DFT results

With r²SCAN, we obtain for Sc6Al2NO in Fm-3m an electron-phonon resistivity at 300 K of 27.6 micro-ohm cm.
With r²SCAN, we obtain for TaNb6Ag in Pm-3, #200 (remark: doubtful) an electron-phonon resistivity at 300 K of 189.2 micro-ohm cm.
Calculations on LaPd4Ag2 in I4/mmm with r²SCAN yield an electron-phonon resistivity at 300 K of 20.0 micro-ohm cm.
Calculations on TiTaNbIr in F-43m, #216 with r²SCAN yield an electron-phonon resistivity at 300 K of 18.2 micro-ohm cm.
With r²SCAN, we obtain for HfTiC in Pmn21, #31 an electron-phonon resistivity at 300 K of 32.3 micro-ohm cm.
With r²SCAN, we obtain for HfW2MoSi4 in Pm, #6 an electron-phonon resistivity at 300 K of 83.5 micro-ohm cm.
With r²SCAN, we obtain for HfGe in Cmcm, #63 an electron-phonon resistivity at 300 K of 26.7 micro-ohm cm. Experimentally, HfGe (Pnma) has a resistivity of 160 μΩ cm (polycrystal, 293 K, four-probe).
With r²SCAN, we obtain for CaIrGaAl in R3m, #160 an electron-phonon resistivity at 300 K of 19.4 micro-ohm cm.
With GGA-PBEsol, we obtain for TiZnB in P-3m1 an electron-phonon resistivity at 300 K of 33.8 micro-ohm cm.
With r²SCAN, we obtain for Sc6Ga2N in Fm-3m, #225 (+0.5% biaxial strain in the (001) plane) an electron-phonon resistivity at 300 K of 76.2 micro-ohm cm.
Calculations on LuSc2N in R-3m, #166 with GGA-PBEsol yield an electron-phonon resistivity at 300 K of 121.7 micro-ohm cm.
With GGA-PBEsol, we obtain for Pd5Zn2Cu in I4/mmm, #139 an electron-phonon resistivity at 300 K of 9.6 micro-ohm cm.
With r²SCAN, we obtain for Sr4Zn in Pm-3m (on the lattice of Sr4Ag) an electron-phonon resistivity at 300 K of 61.7 micro-ohm cm.
With r²SCAN, we obtain for Sr2NiGe in R3m an electron-phonon resistivity at 300 K of 55.7 micro-ohm cm.
With GGA-PBEsol, we obtain for Nb2WMo in C2/m, #12 an electron-phonon resistivity at 300 K of 4.7 micro-ohm cm.
Calculations on BaMg2AgAu in I4mm, #107 with r²SCAN yield an electron-phonon resistivity at 300 K of 15.1 micro-ohm cm.
Calculations on ScZrNi4Ga2 in P-6m2, #187 with r²SCAN yield an electron-phonon resistivity at 300 K of 27.1 micro-ohm cm.
With r²SCAN, we obtain for TaNbAsP in Imm2, #44 (remark: doubtful) an electron-phonon resistivity at 300 K of 23.7 micro-ohm cm.
Calculations on NbO-type WN with r²SCAN yield an electron-phonon resistivity at 300 K of 19.4 micro-ohm cm.
Calculations on Zr2Al in I4/mmm, #139 with GGA-PBEsol yield an electron-phonon resistivity at 300 K of 30.9 micro-ohm cm. In the lab, Zr2Al (phase not stated) shows a resistivity of 80 μΩ cm (293 K).
Calculations on NiWP2 in P63/mmc, #194 with GGA-PBEsol yield an electron-phonon resistivity at 300 K of 21.3 micro-ohm cm.
Calculations on B1 ZrN (+2.4% uniaxial strain along [001]) with GGA-PBEsol yield an electron-phonon resistivity at 300 K of 12.3 micro-ohm cm. In experiments on unstrained ZrN (Fm-3m), the resistivity is 20 μΩ cm (ceramic).
With GGA-PBEsol, we obtain for PtGe2 in Pnnm, #58 an electron-phonon resistivity at 300 K of 24.9 micro-ohm cm. Experiment gives it a resistivity of 28.2 μΩ cm.
With GGA-PBEsol, we obtain for Ca2Si3 in Immm an electron-phonon resistivity at 300 K of 21.6 micro-ohm cm.